First-principles data

Task: estimate the DFT-PBEsol result for Al<sub>2</sub>Ge<sub>4</sub>LaSr<sub>2</sub> (space group C2/m, No. 12).
Answer: V/N 23.1 Å³/atom

Task: estimate the DFT-PBEsol result for In3Bi3Se8 (space group R-3m).
Answer: V/N 29.9 Å³/atom

Task: estimate the BEEF-vdW result for Cs4Mg2SnSi (space group Amm2).
Answer: V/N 47.5 Å³/atom

Q: What does rMS-RPBEl give for rhombohedral BaBiO3 (space group R-3)?
A: The V/N is 17.1 Å³/atom.
In the lab, it shows a volume of 16.58 Å³/atom (diffraction).